{"compound": "cadmium tin selenide CdSn₄Se₅", "space_group": "I4/mmm", "method": "r2SCAN meta-GGA", "lattice constant a [Å]": 4.238, "c-axis lattice parameter [Å]": 29.79, "crystallographic density D_x [g/cm3]": 6.096, "average nearest-neighbor distance [Å]": 2.823, "min. internuclear distance [Å]": 2.758}
{"compound": "dihafnium sulfide (Hf₂S)", "space_group": "P6₃/mmc", "system": "F(S), 1-in-8 replacement", "method": "r2SCAN meta-GGA", "lattice constant a [Å]": 3.355, "c-axis lattice parameter [Å]": 11.75, "average of the 6 shortest interatomic distances from the doping site [Å]": 2.609, "volume change per atom [%]": -1.481}
{"compound": "InSb₅Te₉", "space_group": "Cm", "system": "Br(Te) (site 4 of 9), x_Br = 11.1%", "method": "r2SCAN+D3(BJ)", "lattice constant a [Å]": 20.79, "b-axis length [Å]": 4.255, "c-axis lattice parameter [Å]": 14.30, "average of the 3 shortest interatomic distances from the doping site [Å]": 3.113, "volume change per atom [%]": 0.615}
{"compound": "PtZn", "space_group": "Pmmn", "method": "r2SCAN meta-GGA", "lattice constant a [Å]": 2.792, "b-axis length [Å]": 3.882, "c-axis lattice parameter [Å]": 5.362, "crystallographic density D_x [g/cm3]": 14.89, "average nearest-neighbor distance [Å]": 2.607, "Zn–neighbour distance averaged over the 12 closest atoms [Å]": 2.733}
{"compound": "Ta-Cu-Ga compound TaCuGa₂", "space_group": "P4/mmm", "system": "Nb(Ta), 1-in-8 replacement", "method": "r2SCAN meta-GGA", "lattice constant a [Å]": 3.927, "c-axis lattice parameter [Å]": 3.778, "average of the 12 shortest interatomic distances from the doping site [Å]": 2.747, "volume change per atom [%]": 0.090}
{"compound": "corundum-type diindium trioxide", "system": "vanadium substitutional on indium, 1-in-16 replacement", "method": "r2SCAN meta-GGA", "lattice constant a [Å]": 5.483, "c-axis lattice parameter [Å]": 14.50, "average of the 6 shortest interatomic distances from the doping site [Å]": 2.064, "volume change per atom [%]": -1.268}
{"compound": "calcium vanadium oxide CaV₃O₈", "space_group": "C2/m", "method": "r2SCAN meta-GGA", "lattice constant a [Å]": 8.500, "b-axis length [Å]": 5.574, "c-axis lattice parameter [Å]": 6.736, "crystallographic density D_x [g/cm3]": 3.339, "average nearest-neighbor distance [Å]": 1.774, "β (conventional cell) [deg]": 90.00}
{"compound": "potassium tungsten sulfide K₃WS₄", "space_group": "I4̄3m", "method": "r2SCAN meta-GGA", "lattice constant a [Å]": 7.695}
{"compound": "Mo-Ir-Co compound MoIr₂Co", "space_group": "Amm2", "method": "r2SCAN meta-GGA", "lattice constant a [Å]": 4.305, "b-axis length [Å]": 5.431, "c-axis lattice parameter [Å]": 9.353}
{"compound": "Ag₂CuAsO₄", "space_group": "P1", "system": "K(Ag) (8-fold site), 1-in-10 replacement", "method": "r2SCAN meta-GGA", "lattice constant a [Å]": 5.241, "b-axis length [Å]": 5.096, "c-axis lattice parameter [Å]": 5.316, "volume change per atom [%]": 1.201}
{"compound": "tantalum niobium oxide TaNb₃O₈", "space_group": "Immm", "method": "r2SCAN meta-GGA", "lattice constant a [Å]": 5.927, "b-axis length [Å]": 6.853, "c-axis lattice parameter [Å]": 6.987, "crystallographic density D_x [g/cm3]": 6.877, "average nearest-neighbor distance [Å]": 1.988, "min. internuclear distance [Å]": 1.954}
{"compound": "L10 NiPt", "system": "Ag(Ni), x_Ag = 12.5%", "method": "r2SCAN meta-GGA", "lattice constant a [Å]": 2.728, "c-axis lattice parameter [Å]": 3.632, "average of the 12 shortest interatomic distances from the doping site [Å]": 2.721, "volume change per atom [%]": 3.037}
{"compound": "cobalt aluminum silicide Co₂AlSi₂", "space_group": "P3̄m1", "system": "Au(Co), 1-in-12 replacement", "method": "r2SCAN meta-GGA", "lattice constant a [Å]": 3.935, "c-axis lattice parameter [Å]": 4.627, "average of the 11 shortest interatomic distances from the doping site [Å]": 2.609, "volume change per atom [%]": 3.104}
{"compound": "barium lanthanum manganese sulfide BaLaMn₂S₅", "space_group": "P4/mmm", "system": "I(S) (site 2 of 2), 1-in-20 replacement", "method": "r2SCAN meta-GGA", "remark": "not the ground state", "lattice constant a [Å]": 4.802, "c-axis lattice parameter [Å]": 9.397, "average of the 2 shortest interatomic distances from the doping site [Å]": 2.743, "volume change per atom [%]": 3.939}
{"compound": "lead cadmium tin sulfide Pb₆CdSnS₈", "space_group": "P2/m", "method": "r2SCAN meta-GGA", "lattice constant a [Å]": 7.239, "b-axis length [Å]": 4.167, "c-axis lattice parameter [Å]": 13.80}
{"compound": "SnSi₄C₂Ge₃", "space_group": "Cm", "method": "r2SCAN meta-GGA", "lattice constant a [Å]": 6.357, "b-axis length [Å]": 18.51, "c-axis lattice parameter [Å]": 3.542}
{"compound": "Mg-Zn-Ga compound Mg₂Zn₃Ga₄", "space_group": "Fmmm", "method": "r2SCAN meta-GGA", "lattice constant a [Å]": 5.164, "b-axis length [Å]": 8.577, "c-axis lattice parameter [Å]": 13.96}
{"compound": "W₃Mo₂S₇Se₃", "space_group": "Cm", "system": "P(S) (site 5 of 7), 1-in-14 replacement", "method": "r2SCAN+D3(BJ)", "lattice constant a [Å]": 23.96, "b-axis length [Å]": 3.224, "c-axis lattice parameter [Å]": 7.210, "average of the 3 shortest interatomic distances from the doping site [Å]": 2.423, "volume change per atom [%]": -0.976}
{"compound": "KReO4", "space_group": "I41/a", "method": "r2SCAN meta-GGA", "lattice constant a [Å]": 5.697, "c-axis lattice parameter [Å]": 12.51, "expt.": "a = 5.675, c = 12.7 Å (scheelite)"}
{"compound": "Tb-Pt-Ga compound Tb₄PtGa₁₂", "space_group": "Im3̄m", "method": "DFT (PBEsol)", "lattice constant a [Å]": 8.485, "expt.": "a = 8.585 Å"}
{"compound": "chalcopyrite CdGeP2", "space_group": "I-42d", "system": "Hf substituting for Cd, 1 in 16", "method": "HSE06 hybrid DFT", "lattice constant a [Å]": 5.762, "c-axis lattice parameter [Å]": 10.86, "average of the 4 shortest interatomic distances from the doping site [Å]": 2.524, "volume change per atom [%]": 0.181}
{"compound": "titanium oxide Ti₄O₅", "space_group": "I4/m", "system": "W(Ti), 1-in-16 replacement", "method": "r2SCAN meta-GGA", "lattice constant a [Å]": 6.636, "c-axis lattice parameter [Å]": 4.117, "average of the 6 shortest interatomic distances from the doping site [Å]": 2.124, "volume change per atom [%]": 0.557}
{"compound": "Pd-In compound Pd₃In", "space_group": "Pm3̄m", "method": "DFT (PBEsol)", "lattice constant a [Å]": 3.970}
{"compound": "Ra2ScPtO6", "space_group": "Fm-3m", "system": "N substituting for O, 1 in 24", "method": "r2SCAN meta-GGA", "lattice constant a [Å]": 8.266, "average of the 2 shortest interatomic distances from the doping site [Å]": 2.063, "volume change per atom [%]": 0.226}
{"compound": "potassium tantalum niobium oxide K₃TaNb₂O₉", "space_group": "Pm", "system": "Na(K) (site 3 of 3), 1-in-6 replacement", "method": "r2SCAN meta-GGA", "lattice constant a [Å]": 4.027, "b-axis length [Å]": 3.967, "c-axis lattice parameter [Å]": 12.03, "average of the 12 shortest interatomic distances from the doping site [Å]": 2.825, "volume change per atom [%]": -0.671}
{"compound": "BeAg₂SiTe₄", "space_group": "I4̄", "system": "Au(Ag) (site 1 of 2), 1-in-16 replacement", "method": "r2SCAN meta-GGA", "lattice constant a [Å]": 6.252, "c-axis lattice parameter [Å]": 11.47, "average of the 4 shortest interatomic distances from the doping site [Å]": 2.742, "volume change per atom [%]": -0.131}
{"compound": "vanadium manganese cobalt silicide V₂Mn₃CoSi₂", "space_group": "R3m", "method": "r2SCAN meta-GGA", "lattice constant a [Å]": 3.958, "c-axis lattice parameter [Å]": 19.38}
{"compound": "V3Rh", "space_group": "Pm-3n", "method": "r2SCAN meta-GGA", "lattice constant a [Å]": 4.752, "crystallographic density D_x [g/cm3]": 7.914, "average nearest-neighbor distance [Å]": 2.446, "Rh–neighbour distance averaged over the 12 closest atoms [Å]": 2.657, "expt.": "a = 4.784 Å (A15)"}
{"compound": "manganese iron phosphide Mn₃FeP₂", "space_group": "Pmc2₁", "method": "DFT (PBEsol)", "lattice constant a [Å]": 3.564, "b-axis length [Å]": 6.461, "c-axis lattice parameter [Å]": 5.643}
{"compound": "Na₂In₂SiS₆", "space_group": "Cc", "system": "Sb(S) (site 1 of 6), 1-in-24 replacement", "method": "HSE06 hybrid DFT", "lattice constant a [Å]": 12.01, "b-axis length [Å]": 8.106, "c-axis lattice parameter [Å]": 12.49, "average of the 4 shortest interatomic distances from the doping site [Å]": 2.956, "volume change per atom [%]": 2.513}
{"compound": "calcium palladium oxide Ca₄PdO₆", "space_group": "R3̄c", "method": "HSE06 hybrid DFT", "lattice constant a [Å]": 9.282, "c-axis lattice parameter [Å]": 11.18}
{"compound": "CaLaAuGe", "space_group": "F-43m", "method": "r2SCAN meta-GGA", "lattice constant a [Å]": 7.409}